Computed values

In2Sc5N7 [C2/m, #12] / PBE / formation energy from the elements -1.46 eV/atom
K2WBr3Cl3 [Fmm2, #42] / PBE / ⟨d_NN⟩ for Br 2.549 Å
In5P4Sb [Cm], neutral Sb-on-In antisite (site 5 of 5), 30-atom cell / PBE+D3(BJ) / calculated E_gap (HOMO-LUMO) 0.000 eV
Rb3OBr [Pm-3m] / PBE / cell parameter a 5.578 Å / mass density 3.370 g/cm³ / mean NN distance 3.020 Å / mean Rb–neighbor distance (2 nearest neighbors) 2.789 Å
Al2Cu [P-3m1], neutral C interstitial, 27-atom cell, Al-rich / MACE-MPA-0 (machine-learned potential) / E_f 0.88 eV
eta-MgZn2 [P6_3/mmc, #194], scandium on the magnesium site, 1/12 substitution / PBEsol / cell parameter a 5.137 Å / length of lattice vector c 8.346 Å / avg. dopant–NN distance (16 neighbors) 3.021 Å / change in average atomic volume 0.104 %
cubic Mg2Ge / WC / polycrystalline P-wave velocity 6.138 km s⁻¹ / transverse wave speed c_T in a polycrystalline solid 3.853 km s⁻¹ / Debye temperature Θ_D from the average sound velocity 452.4 K; vs experimental value: Debye temperature 363 K
CaMgSi, film with its surfaces parallel to the (11-20) planes, slab thickness of about 9 Å, surface indexed in the ordered cell / PBE / vacuum work function 3.80 eV
In2ScAlO6 [P-6m2, #187], neutral vacant scandium site, simulation box of 40 atoms / PBEsol / total spin magnetic moment of the cell 2.996 μB / maximum site-projected spin moment 0.464 μB
NbReSi4 [C2/m, #12] / PBE / calculated bandgap 0.00 eV
ordered Sn0.25Ge0.5Si0.25O2 [C2, #5] / PBE / hole effective mass (harmonic mean over directions) 3.066 m₀
WTi3C4 [R-3m, #166], neutral antisite tungsten on the titanium sublattice (site 2 of 2), 32-atom supercell, referenced to the pure elements / PET-OMat-S (machine-learned potential) / E_f 1.31 eV
α-NaFeO2-type KBiS2 (11-20) surface, 10.2 Å slab / r²SCAN+rVV10 / calculated minimum direct band gap 1.443 eV; vs experimental value: bulk KBiS2 (alloy, Fm-3m): band gap 1.23 eV (diffuse reflectance)
GeSiN2O [P2_1, #4] / SevenNet-0 (machine-learned potential) / formation energy from the elements -1.14 eV/atom
α-Ge (001) surface, H-terminated 10.0 Å slab / PBEsol / calculated bandgap 1.09 eV
Sn2SiGeC4 [P-4m2], Ga substituting for Sn, 1 in 8 / PBEsol / calculated largest energy gap near the Fermi level 1.135 eV / calculated E_gap (HOMO-LUMO) 0.000 eV
Zr3CN2 [P-3m1, #164] / PBEsol / DOS near E_F (about ±0.4 eV) 0.283 states/eV per atom
KSn4P3O12 [R3c, #161] / LAK / calculated bandgap 4.01 eV
zinc-blende GeC [F-43m] / r²SCAN / calculated largest energy gap near the Fermi level 1.913 eV / calculated E_gap (HOMO-LUMO) 1.913 eV
CaCuP [P63/mmc], (11-20) surface, 8.1 Å film / PET-MAD-S 1.6 (machine-learned potential) / E_surf 1.26 J/m2
B2 AgCd / SevenNet-0 (machine-learned potential) / formation energy from the elements -0.05 eV/atom; vs experimental value: formation enthalpy -18 kJ/mol
wurtzite ZnO (10-10) surface, 11.2 Å slab / RPBE+D3 (remark: doubtful: it includes the strain energy of another functional's geometry) / E_surf 1.24 J/m2
hexagonal MoP (11-20) surface, 11.2 Å slab / r²SCAN / vacuum work function 4.59 eV
ordered AgAl0.5Ga0.5AsI (100) surface [C2, #5], 9.2 Å slab / PBEsol / E_surf 0.47 J/m2